Calculated properties

r2SCAN with the coupling to phonons run on Zr₂Ga₃ [#43] finished: linear specific heat coefficient γ_el (r2SCAN, incl. any SOC correction) = 7.09 mJ/(mol K²)
r2SCAN+rVV10 run on TiTa2Mo [F-43m] finished: modulus of rigidity (G) = 47 GPa, Young's modulus E = 131 GPa
TASK run on BaBS₃ [#1] finished: calculated difference between the minimum direct gap and the fundamental gap with the TASK functional = 0.02 eV
Boltzmann equation in the hybrid HSE06 run on sarcopside-type Ni₃(PO₄)₂ finished: κ_C/(κ_P + κ_C) at 300 K (phonon BTE, HSE06) = 5.00 %, mean relative phonon linewidth at 300 K (HSE06) = 1.7 %
r²SCAN run on Ti₅Si₃(0001) surface [#193] finished: E_vac − E_F = 3.18 eV [observed: Ti5Si3 (P63/mcm): work function = 3.71 eV]
HSE run on Mn₃TeO₆ [#148] finished: calculated lowest direct bandgap = 2.51 eV, calculated E_g^SOC = 2.51 eV [observed: band gap = 2.6 eV (powder, UV-vis diffuse reflectance)]
r²SCAN run on ErNi₅H₆ [#156] finished: density = 8.08 g/cm^3, formation energy with respect to competing phases = 93 meV per atom, density of states at the Fermi energy = 0.41 per eV per atom
HSE run on HoAsO4 [I41/amd] (remark: 4f levels left out) finished: calculated lowest direct bandgap = 6.13 eV
r²SCAN run on NbMn₃Ni₁₂ [#123] finished: calculated E_g = 0.00 eV
Boltzmann equation in r2SCAN run on Y2O2Se [P-3m1] finished: relative coherence contribution to the lattice thermal conductivity at 300 K (BTE, r2SCAN) = 0.81 %, anisotropy factor κ_lat(max)/κ_lat(min) at T = 300 K from the BTE with the r2SCAN meta-GGA = 1.16, smallest principal value of the lattice thermal conductivity tensor at 300 K from the Boltzmann transport equation with r²SCAN = 13.57 W/(m·K), mean relative phonon linewidth at 300 K (r2SCAN) = 1.1 %, average lattice thermal conductivity at 300 K (r2SCAN) = 15.02 W/(m·K)
at 0 K, r2SCAN run on AsHS₂ [#33] finished: largest linear electro-optic coefficient at constant strain = 11.10 pm/V, maximum clamped EO figure of merit n³r/ε_r (ε_r in the field direction) = 16.11 pm/V, clamped Pockels figure of merit n³r maximised over direction = 135.9 pm/V
derived from AMSET without the carriers' screening of phonons (r2SCAN's bands fitted to HSE06's, with spin-orbit coupling), and from the phonons' Boltzmann equation (r2SCAN) run on Ca₂BiF [#63], temperature: 300 finished: maximum n-type thermoelectric figure of merit at 900 K (κ_L scaled from 300 K) = 0.41
HSE run on Sr₃Ga₂O₆ [#148] finished: high-frequency dielectric constant = 3.07, lowest zone-centre optical mode frequency = -92 cm⁻¹, ω_max(Γ) with LO–TO splitting = 816 cm⁻¹
r²SCAN run on epsilon-Ag3Sn [Pmmn] finished: formation energy = 0.02 eV atom⁻¹ [observed: formation enthalpy = -18.76 kJ/mol (298.15 K, solid-state EMF at 327-427 K)]
r²SCAN run on monoclinic La₂SiO₅ finished: atomic volume = 14.7 Å³/atom
r²SCAN run on Sr4Al6O12Te [I-43m] finished: magnetization M = 0.00 Bohr magnetons per atom